First-principles data

DFT-r2SCAN predicts that OsRh6Ir4 intermetallic (C2/m) has a volume of 14 Å³ per atom.

r2SCAN+rVV10 predicts that La8Ca3N9H2 (C2/m) has a volume of 18 Å³ per atom.

DFT-r2SCAN gives Hf5Ge3Si (Pnma) a volume of 18 Å³ per atom.

r2SCAN+D4 predicts that HfNCl (P4/nmm) has a volume of 23 Å³ per atom.

r2SCAN+rVV10 predicts that TiLi2TeO6 (Pnn2) has a volume of 10 Å³ per atom.

r2SCAN+rVV10 gives NbO2Br (Ama2) a volume of 17 Å³ per atom.

r2SCAN+rVV10 gives LaB4N5 (Pmn21) a volume of 11 Å³ per atom.

DFT-PBEsol predicts that Ru2LaSiN (Cmcm) has a volume of 15 Å³ per atom.

DFT-r2SCAN predicts that neodymium copper germanide (Nd3Cu4Ge4) (Immm) has a volume of 19 Å³ per atom.

DFT-PBE gives NbZnGa intermetallic (I41/amd) a volume of 16 Å³ per atom.

r2SCAN+rVV10 gives sodium lutetium selenide (NaLuSe2) (R-3m) a volume of 24 Å³ per atom.

r2SCAN+rVV10 predicts that silver germanide (Ag8Ge) (Cmcm) has a volume of 17 Å³ per atom.

DFT-r2SCAN predicts that yttrium tungsten oxide (Y6WO12) (R-3) has a volume of 14 Å³ per atom. In the lab, it shows a volume of 13.48 Å³/atom (diffraction).

BEEF-vdW predicts that titanium technetium germanide (TiTcGe) (P-62m) has a volume of 15 Å³ per atom.

DFT-r2SCAN predicts that lithium magnesium hydride (LiMgH3) (R3c) has a volume of 9 Å³ per atom.

BEEF-vdW gives Ra3Pd8 intermetallic (C2/m) a volume of 25 Å³ per atom.

r2SCAN+rVV10 gives CsMgPt5Bi2 (P4/mmm) a volume of 23 Å³ per atom.

DFT-r2SCAN gives NaAlGe2O6 (P1) a volume of 16 Å³ per atom.

r2SCAN+rVV10 gives BiK3As6Se12 (P-3) a volume of 29 Å³ per atom.

DFT-r2SCAN predicts that lutetium iridium boride (LuIr3B2) (P6/mmm) has a volume of 13 Å³ per atom.

DFT-r2SCAN predicts that ThLa3PO5 (P3m1) has a volume of 18 Å³ per atom.

DFT-r2SCAN predicts that LuPS (Pnma) has a volume of 18 Å³ per atom.

r2SCAN+rVV10 predicts that potassium rhodium sulfide (KRhS2) (R-3m) has a volume of 20 Å³ per atom.

DFT-r2SCAN gives vanadium chromium boride (VCrB4) (Immm) a volume of 8 Å³ per atom.

DFT-r2SCAN predicts that Y5Sn3 intermetallic (P63/mcm) (without spin polarization) has a volume of 29 Å³ per atom. Experiment gives Y5Sn3 (P63/mcm) a volume of 28.03 Å³/atom (diffraction).

DFT-r2SCAN gives TbMgRh intermetallic (P-62m) a volume of 21 Å³ per atom.

DFT-r2SCAN gives BaBe4Si3 (P4/mmm) a volume of 17 Å³ per atom.

r2SCAN+rVV10 gives AuInGa (F-43m) a volume of 21 Å³ per atom.

HSE06+D3 gives PbHg2Cl8 (C2/m) a volume of 28 Å³ per atom.

DFT-HSE06 predicts that Th3O4NF (Imm2) has a volume of 15 Å³ per atom.

r2SCAN+rVV10 predicts that chromatite (CrCaO4) has a volume of 13 Å³ per atom. Experiment gives CrCaO4 (I41/amd) a volume of 13.89 Å³/atom (diffraction).

DFT-r2SCAN predicts that magnesium scandium oxide (MgSc2O4) (Fd-3m) has a volume of 12 Å³ per atom.